When Zr4In2AlGa [Cmmm, #65] (2 + 2 superlattice) is calculated with MACE-MPA-0 (machine-learned potential), the atomic volume is 20.7 Å3/atom.
We ran r2SCAN on Hg3ZnSeSTe2 [P3m1, #156] (1 + 1 superlattice) and found that its atomic volume is 29.9 Å3/atom.
We ran PBEsol on CrB-type YGe [Cmcm, #63] and found that its atomic volume is 22.0 Å3/atom.
When ordered Ti0.75Hf0.25 [P63/mmc, #194] is calculated with PET-OMAD-S (machine-learned potential), the atomic volume is 18.0 Å3/atom.
As measured, Pd (Fm-3m) has a volume of 14.75 Å³/atom (diffraction). We ran HSE06 on hcp Pd [P63/mmc] and found that its atomic volume is 15.0 Å3/atom.
When ScCo2Al2 [I4/mmm] is calculated with PBEsol, the atomic volume is 14.9 Å3/atom.
When Zr2V3W [R-3m] is calculated with PET-OMat-S (machine-learned potential), the atomic volume is 17.1 Å3/atom.
We ran r2SCAN on CdHgOTe [P-4, #81] (2 + 2 superlattice) and found that its atomic volume is 24.6 Å3/atom.
We ran r2SCAN on La2CoNiCu2Si4 [P4mm, #99] (1 + 1 superlattice) and found that its atomic volume is 16.5 Å3/atom.
When Mg3Cd3S2Te4 [Cm, #8] is calculated with PBEsol, the atomic volume is 29.7 Å3/atom.
When NiCu3 [I4/mmm] is calculated with PET-OMat-S (machine-learned potential), the atomic volume is 11.5 Å3/atom.
When Sr2CeZrN4 [P2/c, #13] (2 + 2 superlattice) is calculated with PBEsol, the atomic volume is 15.5 Å3/atom.
When Ba2FeRuO6 [Fm-3m, #225] is calculated with HSE06, the atomic volume is 12.8 Å3/atom.
When HfTiPd2Ni2Al2 [Pmn21] (2 + 2 superlattice) is calculated with MACE-MPA-0 (machine-learned potential) (remark: doubtful: it relaxed to a cell whose proportions differ from the given one's by over 8%), the atomic volume is 14.7 Å3/atom.
Experiment gives Ta2C (P-3m1) a volume of 13.77 Å³/atom (293 K, diffraction). We ran r2SCAN+SOC on α-Ta2C [P-3m1, #164] and found that its atomic volume is 13.8 Å3/atom.
We ran PBEsol on Ca2AgMg [P21/m, #11] and found that its atomic volume is 28.0 Å3/atom.